First-principles data

According to MS1, Pb3 Se2 Sn1 Te2 (#123) (uniaxially strained by +0.75% along [110]) has an average volume per atom of 31.4 Å3/atom. At the r²SCAN+SOC level, As2 Bi1 K4 Sb1 Sn4 (#107) shows an average volume per atom of 35.9 Å3/atom. According to PET-OMat-S (machine-learned potential), Ca1 Ge2 (#136) has an average volume per atom of 32.8 Å3/atom. According to r²SCAN+rVV10, Ge1 Sb4 Se7 (#164) (uniaxially strained by +1% along [11̄00]) has an average volume per atom of 26.4 Å3/atom. According to rVV10, C₁₀H₁₅N₃O₈ (#1) (at 2 gigapascals) has an average volume per atom of 7.9 Å3/atom. In the lab, C10H15N3O8 (P1) at ambient pressure shows a volume of 8.78 Å³/atom (291 K, diffraction). At the DFT (PBEsol) level, Cd5 Hf1 Sc4 (#123) shows an average volume per atom of 21.0 Å3/atom. At the DFT (PBEsol) level, CaCePd2As2 (Pmma) shows an average volume per atom of 20.3 Å3/atom. At the hybrid DFT (HSE06) level, P2 Pb3 Se6 (#147) (uniaxially strained by +2% along [11̄00]) shows an average volume per atom of 29.0 Å3/atom. According to MACE-MPA-0 (machine-learned potential), Ru2 Sn2 Sr1 (#139) has an average volume per atom of 23.1 Å3/atom. At the DFT (PBEsol) level, As7 La2 Sb1 Sc6 (#44) shows an average volume per atom of 22.7 Å3/atom. According to DFT (PBEsol), Cd1 Hg7 Te8 (#160) has an average volume per atom of 34.6 Å3/atom. At the DFT (r2SCAN) level, Ba2 O4 Sn1 (#70) shows an average volume per atom of 20.2 Å3/atom. Experiment gives Ba2 O4 Sn1 (I4/mmm) a volume of 16.17 Å³/atom (diffraction). At the DFT (r2SCAN) level, beta-CuCNS (#160) (uniaxially strained by -0.8% along [112̄0]) shows an average volume per atom of 16.9 Å3/atom. As measured, unstrained CuCNS (Pbca) has a volume of 16.53 Å³/atom (diffraction). At the DFT (r2SCAN) level, Ca1 F5 Ni1 (#71) shows an average volume per atom of 13.8 Å3/atom. At the DFT (PBEsol) level, As1 Ga4 Sb3 (#121) shows an average volume per atom of 27.1 Å3/atom. At the PET-OMat-S (machine-learned potential) level, Ag2 Al2 Cu1 (#12) shows an average volume per atom of 15.6 Å3/atom. According to PET-OMat-S (machine-learned potential), PtCoPb2O6 (R-3) has an average volume per atom of 12.8 Å3/atom. According to DFT (r2SCAN), Ge2 O8 Si1 Ti1 (#65) has an average volume per atom of 9.2 Å3/atom. At the r²SCAN+rVV10 level, Al1 Ni2 V1 (#123) (biaxially strained by +2% in the (001) plane) shows an average volume per atom of 11.8 Å3/atom. According to DFT (PBEsol), Zn2GeSiP4 (I-4) has an average volume per atom of 19.3 Å3/atom. According to DFT (PBEsol), Hg4 S1 Se1 Te2 (#8) has an average volume per atom of 30.8 Å3/atom. At the r²SCAN+rVV10 level, alpha-tetrathiafulvalene (C6H4S4) (P21/c) (at 1.5 GPa) shows an average volume per atom of 12.4 Å3/atom. Experimentally, C6H4S4 (P21/c) at ambient pressure has a volume of 14.38 Å³/atom (290 K, diffraction). According to DFT (r2SCAN), L12 TiCo₃ (#221) (uniaxially strained by +1.6% along [111]) (remark: doubtful) has an average volume per atom of 11.6 Å3/atom. When unstrained TiCo3 (Pm-3m) is measured, the volume is 11.38 Å³/atom (diffraction). According to MACE-MPA-0 (machine-learned potential), alpha-NiMoO4 (C2/m) has an average volume per atom of 12.8 Å3/atom. According to DFT (r2SCAN), Hf3ZrO8 (Pmmm) has an average volume per atom of 10.7 Å3/atom. At the DFT (r2SCAN) level, Ge1 Si1 Sn2 (#187) shows an average volume per atom of 27.9 Å3/atom. According to hybrid DFT (HSE06), Ge1 N1 Sc3 (#221) (at 3 gigapascals) has an average volume per atom of 16.0 Å3/atom. According to HSEsol, Pd5 Pt1 (#189) has an average volume per atom of 14.5 Å3/atom. According to DFT (PBEsol), As1 O8 Sc2 V1 (#82) has an average volume per atom of 10.3 Å3/atom. According to MACE-MPA-0 (machine-learned potential), Cu2ZnSiSe4 (Pmn21) (at 2 GPa) has an average volume per atom of 21.2 Å3/atom. According to DFT (PBEsol), La2 Ni3 Sb4 Zn1 (#115) has an average volume per atom of 20.4 Å3/atom. At the r²SCAN0 level, Ga2 Mg1 N4 Sn1 (#25) shows an average volume per atom of 11.8 Å3/atom.